Computed values

PtReS4 (C2/m)
functional: rev-vdW-DF2
volume: 18.1 Å³/atom

GdLa6Se8 (Fm-3m)
functional: HSE06
volume: 29.6 Å³/atom

S8TiVZr2 (P-3m1), at 2 gigapascals
functional: SevenNet-0+D3(BJ) (machine-learned potential)
volume: 18.6 Å³/atom

Cu8Ga (I4/mmm), +1% uniaxial strain along [001]
functional: PBEsol
volume: 11.7 Å³/atom

AuInNi8Sn2 (P3m1), at 4 gigapascals
functional: r²SCAN
volume: 13.1 Å³/atom

Ni4Ta3 (I4/mmm), biaxial ε∥ = -1.6%, (110) plane
functional: SevenNet-l3i5 (machine-learned potential)
volume: 13.6 Å³/atom

Bi2GeSb2Te7 (P3m1)
functional: LDA
volume: 30.3 Å³/atom

iron diboride (P6/mmm)
functional: PBEsol
volume: 7.1 Å³/atom
experimental value: volume 8.12 Å³/atom (diffraction)

La4CuO7 (C2/m), -1.6% uniaxial strain along [100]
functional: MACE-MPA-0 (machine-learned potential)
volume: 15.4 Å³/atom

AsSeU (P4/nmm)
functional: PBEsol
volume: 20.9 Å³/atom
experimental value: volume 22.11 Å³/atom (diffraction)

Cr4Al23 (P63/mmc)
functional: r²SCAN
volume: 15.2 Å³/atom

CrRh3 (Pm-3m), biaxial ε∥ = -2%, (001) plane
functional: r²SCAN
remark: doubtful
volume: 13.4 Å³/atom